Sn2SSe [R-3m], -2% biaxial strain in the (10-10) plane / LDA (remark: without LO-TO splitting) / highest optical phonon frequency at Γ 191 cm⁻¹
Nb2LiKO6 [R3] / HSE06@PBE / theoretical Eg^dir 4.540 eV
trigonal Te [P3121] / LDA / cell volume per atom 32 Å³/atom; vs observed: volume = 33.77 Å³/atom (diffraction)
VPtBa3O6 [R-3c] / PBE+U / formation energy -2.4 eV per atom
Ta2NbV2C5 [Cm], [100], [010] shear strain component = +2.4% / PBE / mean distance to the closest neighbouring atom 2.114 angstrom / shortest Ta–neighbor distance in the first coordination shell 2.102 angstrom / maximum first-shell bond length around tantalum 2.316 angstrom
InScN2 [P3m1] / GW (G0W0 from PBE) / theoretical VBM–CBM gap 2.2 eV
PZT 50/50 [Amm2], -2.25% (001) biaxial strain / PBE (remark: doubtful) / directionally averaged hole effective mass (harmonic mean) 0.640 m_0
TiNbW2S4Se4 [P-6m2] / LDA / theoretical VBM–CBM gap 0.0 eV